DFT results

When pyrochlore Sc2Si2O7 (biaxial ε∥ = -1%, (111) plane) is calculated with MACE-MPA-0 (machine-learned potential), the elastic strain energy is 2.420 meV per atom and the direction-averaged in-plane stress σip (positive for tension) is -4.212 GPa. When MgHgS2 (space group R3m) is calculated with WC, the computed VBM–CBM gap is 0.73 eV. When Ni3Sn (space group P63/mmc) (biaxial ε∥ = +0.8%, (10-10) plane) is calculated with GGA-PBEsol, the near-Fermi-level density of states (DOS, window half-width ≈ 0.2 eV) is 0.602 states/eV per atom, the elastic strain energy is 1.655 meV per atom and the direction-averaged in-plane stress σip (positive for tension) is 2.579 GPa. We ran MACE-MPA-0 (machine-learned potential) on Mg2Hg5S7 (space group R3m) and found that its elastic modulus C44 is 13.61 GPa, its ν (Hill average) is 0.358, its speed of sound (longitudinal, polycrystalline) is 3.510 km s⁻¹, its transverse sound velocity vt of the polycrystalline aggregate is 1.650 km s⁻¹ and its elastic Debye temperature θD is 186.6 K. We ran GGA-PBEsol on Al6Si5 (space group R-3c) (under biaxial strain of -2.4% in the (0001) plane, other dimensions fixed) and found that its elastic strain energy is 13.10 meV per atom and its direction-averaged in-plane stress σip (positive for tension) is -4.807 GPa. When SnPb2O4 (space group P1) (biaxial ε∥ = +4.5%, (001) plane) is calculated with r2SCAN+SOC, the computed smallest direct gap is 2.138 eV. When Sr2LaTaSe6 (space group R-3) is calculated with HSE06 hybrid DFT, the computed VBM–CBM gap is 1.44 eV. We ran r2SCAN meta-GGA on MgZn4O5 (space group I-4m2) and found that its min. optical phonon freq. at Γ (imag. as negative) is 89.48 1/cm, its one-third of the trace of the high-frequency dielectric tensor is 3.983 and its static refractive index n(0) averaged over directions is 1.996. When Y4AuZn2Al (space group R-3m) is calculated with r2SCAN+D3(BJ), the heat of formation is -0.56 eV/atom. When RbHgBiBr3Cl3 (space group P1) is calculated with GGA-PBEsol, the G_VRH is 3.63 GPa, the E_VRH is 9.67 GPa, the maximum zone-centre phonon frequency ω_max of the modelled cell is 231.6 1/cm, the alloy formation enthalpy from the P312 parent compounds RbHgBiBr6 and RbHgBiCl6 is -2.320 meV per atom, the ν (Hill average) is 0.330 and the speed of sound (longitudinal, polycrystalline) is 1.819 km s⁻¹. We ran PET-MAD-S 1.6 (machine-learned potential) on SrMgAl4 (space group P6/mmm) and found that its G_VRH is 27.86 GPa, its E_VRH is 69.49 GPa, its elastic modulus C11 is 93.83 GPa, its elastic modulus C12 is 40.91 GPa, its elastic modulus C13 is 18.79 GPa and its elastic modulus C33 is 75.44 GPa. Measurements on unstrained ZnGa2O4 (Fd-3m) find an electronic permittivity of 3.78 (single crystal, infrared ellipsometry). Measurements on unstrained ZnGa2O4 (spinel, Fd-3m) find a refractive index of 2.074 (single crystal, at 300 nm, ellipsometry). When spinel ZnGa2O4 (space group Fd-3m) (uniaxially strained by -1% along [111]) is calculated with GGA-PBEsol, the min. optical phonon freq. at Γ (imag. as negative) is 126.1 1/cm, the one-third of the trace of the high-frequency dielectric tensor is 4.237, the static refractive index n(0) averaged over directions is 2.058 and the refractive index difference ne − no is -0.009. When La2CuOsSi6 (space group Amm2) is calculated with HSE03, the computed VBM–CBM gap is 0.00 eV. When V2AlZn5 (space group C222) is calculated with MACE-MPA-0 (machine-learned potential), the heat of formation is 0.04 eV/atom. When SrAu2Zn2 (space group I4/mmm) is calculated with rev-vdW-DF2, the mean atomic volume is 21.6 Å³/atom. We ran r2SCAN meta-GGA on BaRhIrSn2 (space group I-4m2) and found that its computed VBM–CBM gap is 0.00 eV. When AsVO4 (space group I41/amd) is calculated with DFT-LDA, the harmonic mean of the directional hole effective masses is 0.558 m₀. When Nb6IrPt (space group Pm-3) is calculated with SCAN+rVV10, the heat of formation is -0.59 eV/atom. When W5Ru3 (space group Pm) is calculated with DFT-LDA (remark: doubtful: it includes the strain energy of another functional's geometry), the heat of formation is 0.16 eV/atom. We ran PBEsol+SOC on Au8Sn (space group I4/mmm) and found that its computed VBM–CBM gap is 0.00 eV. When Zr2As (space group I4/mmm) (uniaxially strained by +1% along [001]) is calculated with PET-OMAD-S (machine-learned potential), the mean atomic volume is 19.3 Å³/atom. Experimentally, ZrO2 (phase not stated) has a static permittivity of 25 (approximate value). When cotunnite-type ZrO2 is calculated with DFT-LDA, the static εr is 24.9. We ran PET-OMat-S+D3(BJ) (machine-learned potential) on Ga2AlP3 (space group I-4m2) and found that its mean atomic volume is 20.2 Å³/atom. When Cd2ZnSeTe2 (space group Cmc21) is calculated with HSE06 hybrid DFT, the mean atomic volume is 30.8 Å³/atom. We ran GGA-PBEsol on Ru7Al (space group P-6m2) and found that its electrical resistivity at 300 K is 12.1 μΩ·cm. We ran DFT-LDA on ScAlN2 (space group R-3m) (pressure: 7.5 GPa) and found that its computed VBM–CBM gap is 0.58 eV. When SnPt3Ge2 (space group P6/mmm) is calculated with r2SCAN meta-GGA (remark: doubtful), the near-Fermi-level density of states (DOS, window half-width ≈ 0.2 eV) is 0.466 states/eV per atom. We ran DD-r2SCANH on Li2Mg2TlGaO6 (space group C2) and found that its computed VBM–CBM gap is 4.19 eV. When La2Ni2Al (space group Immm) is calculated with HSE06 hybrid DFT, the near-Fermi-level density of states (DOS, window half-width ≈ 0.2 eV) is 0.540 states/eV per atom. When ScAgIn (space group Amm2) is calculated with GGA-PBEsol, the compression modulus is 85 GPa. We ran GGA-PBEsol on SrCd2Sn2 (space group I4/mmm) and found that its computed VBM–CBM gap is 0.00 eV. When HfZr3N4 (space group Pmmm) is calculated with SOGGA11, the compression modulus is 267 GPa.